Simulation summary

r²SCAN+SOC gives AuZn₅Ga₄ (R3̄m) a density of states within about 0.2 eV of the Fermi energy of 0.289 states/eV per atom.
GGA-PBEsol gives Y₂Cu₂S (P6̄m2) a computed E_gap of 0.00 eV.
SevenNet-l3i5 (machine-learned potential) gives BaNiPdP₄ (I4̄m2) an incompressibility of 100 GPa.
Measurements on Ba3SrTa2O9 (P63/m) at ambient pressure find a volume of 16.35 Å³/atom (diffraction). HSE predicts that Ba3SrTa2O9 (P63/m) (at 9 GPa) has a volume of 15.2 A^3/atom.
revPBE0 gives CaH₂S₂ (P3̄m1) a computed lowest direct bandgap of 5.850 eV.
GLLB-SC gives CaInAlSe₄ (I4̄) (-1% biaxial strain in the (100) plane) (remark: doubtful) a harmonic mean of the directional hole effective masses of 1.412 m_0.
r²SCAN predicts that In₂Pb₅ (R3̄m) has a density of states within about 0.2 eV of the Fermi energy of 0.519 states/eV per atom.
r²SCAN+D3(BJ) gives ZrTe₂ (P6₃mc) an incompressibility of 25 GPa.
r²SCAN gives SnGe2SeTe2 (Cm) (-1.5% uniaxial strain along [010]) (remark: doubtful) a first-shell Ge bond distance (max.) of 3.562 Å.
RS-DDH predicts that Rb₃TcO₄ (I4̄2m) (-2% uniaxial strain along [100]) has a computed lowest direct bandgap of 3.722 eV.
N12 gives CdGa4Sb4Se (R3m) a volume of 28.6 A^3/atom.
r²SCAN gives AgInAl₅ (P4/mmm) a volumetric mass density of 4.424 g/cm3, a mean NN distance of 2.855 Å, a lattice constant a of 4.028 Å, a unit cell dimension c of 8.272 Å and a mean first-shell distance at the Al site of 2.858 Å.
M08-SO predicts that SrCuSF (P4/nmm) (-3.6% uniaxial strain along [001], other dimensions held) has an onset energy of strong light absorption (abs. coeff. 10/μm) of 6.105 eV, a R(589 nm) of 11.23 %, a refractive index n (λ = 589 nm) of 2.008, an imaginary part of the refractive index at 589 nm of 0.000, a refractive index n (λ = 193 nm) of 2.623 and an imaginary part of the refractive index at 193 nm of 0.278.
SevenNet-l3i5 (machine-learned potential) predicts that Ba₂HfSnS₆ (Pmn2₁) has a volume of 26.4 A^3/atom.
mBEEF gives inverse Heusler Ti₂FeGa a volume of 13.8 A^3/atom.
r²SCAN+D3(BJ) predicts that Al₂NP (Pmma) has a mean NN distance of 1.963 Å, a unit cell dimension b of 3.521 Å, a unit cell dimension c of 6.493 Å and a mean first-shell distance at the Al site of 1.908 Å.